Calculated properties

Q: What does DFT-PBEsol give for Ru2VSi in Fm-3m?
A: The unit-cell parameter a is 5.872 Å.

Task: estimate the r2SCANh result for Cs₂TlAgBr₆ in No. 225.
Answer: E_f -1.24 eV atom⁻¹

Q: What does BLYP give for K₃Cr₂P₃S₁₂ in No. 14 (remark: it relaxed far from the starting structure)?
A: The E_f is -0.76 eV atom⁻¹.

When CaMgSi2O6 (C2/c) is measured, the refractive index is 1.695 (powder, white light) and the size of the birefringence is 0.029 (diopside, at 589 nm).
Q: What does HSEsol give for diopside (CaMgSi2O6) in C2/c (remark: of the electrons alone, at long wavelengths)?
A: The index of refraction (n) is 1.68 and the n_max − n_min is 0.0332.

Experiment gives Tl2TeBr6 (P4/mnc) an optical gap of 2.06 eV (optical).
Q: What does QSGW with the vertex give for Tl₂TeBr₆ in No. 128 (r2SCAN+rVV10 optimized structure)?
A: The calculated E_gap is 3.54 eV.

Q: What does DFT-HSE06 give for Fe2BP3O12 in P63/m (on the r2SCAN+U structure)?
A: The calculated minimum direct band gap is 4.15 eV.

In experiments on EuF2 (Fm-3m), the shear modulus is 30.81 GPa (fluorite, 300 K, Hill average, ultrasonic pulse), the Poisson's ratio is 0.294 (fluorite, 300 K, Hill average, ultrasonic pulse), the C11 is 107.4 GPa (fluorite, single crystal, 300 K, ultrasonic) and the C12 is 50.1 GPa (fluorite, single crystal, 77 K, ultrasonic).
Task: estimate the vdW-DF2 result for europium(II) fluoride (EuF₂) in No. 225.
Answer: shear modulus of a randomly oriented polycrystal 28.3 GPa, Young's modulus of a randomly oriented polycrystal 74.4 GPa, Poisson's ratio of a randomly oriented polycrystal 0.315, elastic constant C11 108 GPa, elastic constant C12 46.6 GPa and elastic constant C13 46.6 GPa

Q: What does revPBE+D3 give for filled skutterudite CeFe₄P₁₂ in No. 204?
A: The E_f is -0.85 eV atom⁻¹.

Task: estimate the PBE0 result for pyrite iron disulfide in No. 205.
Answer: total magnetic moment per atom 0.00 μ_B/atom

Q: What does DFT-PBEsol give for La4InSbS9 in P41212?
A: The E_f is -1.65 eV atom⁻¹.

As measured, Pd2TiIn (Fm-3m) has a = 6.365 Å.
Q: What does vdW-DF2 give for Pd₂TiIn in No. 225?
A: The unit-cell parameter a is 6.631 Å.

Measurements on HoCoO3 (Pnma) find a volume of 10.27 Å³/atom (diffraction).
Task: estimate the DFT (LDA) result for perovskite holmium cobaltite.
Answer: volume per atom 9.6 Å³ per atom

In the lab, I (Cmce) shows a band gap of 1.3 eV.
Task: estimate the PBE+D3 result for orthorhombic iodine.
Answer: calculated E_gap 0.84 eV

In the lab, VPt3 (I4/mmm) shows a volume of 14.58 Å³/atom (diffraction).
Q: What does r2SCAN+D4 give for D022 VPt₃?
A: The volume per atom is 14.6 Å³ per atom.

Task: estimate the r2SCAN0 result for PrAlO3 in R-3c.
Answer: B0 217 GPa

Task: estimate the r2SCAN+D3 result for wolframite-type manganese molybdate (remark: D3 may have made this false).
Answer: unit-cell parameter a 4.719 Å, unit-cell parameter b 5.697 Å, c lattice constant 4.932 Å and interaxial angle β 90.54 °

As measured, SrCO3 (Pnma) has a formation enthalpy of -1218.4 kJ/mol (298 K).
Task: estimate the PET-OMATPES (a learned potential that was trained on r2SCAN), at its own relaxed structure and not DFT's result for strontianite (SrCO3) in Pnma.
Answer: E_f -2.42 eV atom⁻¹

Q: What does r2SCAN+rVV10 give for Heusler Co2MnSi in Fm-3m?
A: The cohesive energy is 5.08 eV atom⁻¹.

In the lab, BaMgF4 (Cmc21) shows a volume of 14.47 Å³/atom (150 K, diffraction).
Q: What does r2SCAN+rVV10 give for BaMgF4 in Cmc21?
A: The volume per atom is 14.2 Å³ per atom.

Experiment gives K3NaSn3Se8 (tetragonal) a band gap of 2.2 eV.
Q: What does HSE06+D3 give for K₃NaSn₃Se₈ in No. 125?
A: The calculated E_gap is 2.40 eV.

In the lab, KEuPSe4 (P21/m) shows a volume of 29.30 Å³/atom (173 K, diffraction).
Task: estimate the DFT-PBE result for KEuPSe₄ in No. 11.
Answer: volume per atom 30.5 Å³ per atom

When NbCr2 (Fd-3m) is measured, the shear modulus is 79.6 GPa (experiment quoted from Chu et al. 1995), the Young's modulus is 220 GPa (Laves) and the Poisson's ratio is 0.34 (experiment quoted from Chu et al. 1995).
Q: What does SCAN give for C15 NbCr₂?
A: The shear modulus of a randomly oriented polycrystal is 53.1 GPa, the Young's modulus of a randomly oriented polycrystal is 149 GPa, the Poisson's ratio of a randomly oriented polycrystal is 0.400, the elastic constant C11 is 300 GPa, the elastic constant C12 is 222 GPa and the elastic constant C13 is 222 GPa.

Q: What does r2SCAN+D3 give for ytterbium telluride (YbTe) in No. 225?
A: The shear modulus of a randomly oriented polycrystal is 33.0 GPa, the Young's modulus of a randomly oriented polycrystal is 79.3 GPa, the Poisson's ratio of a randomly oriented polycrystal is 0.203, the elastic constant C11 is 121 GPa, the elastic constant C12 is 6.4 GPa and the elastic constant C13 is 6.4 GPa.

As measured, PtS2 (P-3m1) has a band gap of 0.95 eV (layer-type structure).
Task: estimate the evGW0 result for 1T-platinum disulfide in No. 164 (r2SCAN+rVV10 optimized structure).
Answer: calculated E_gap 1.24 eV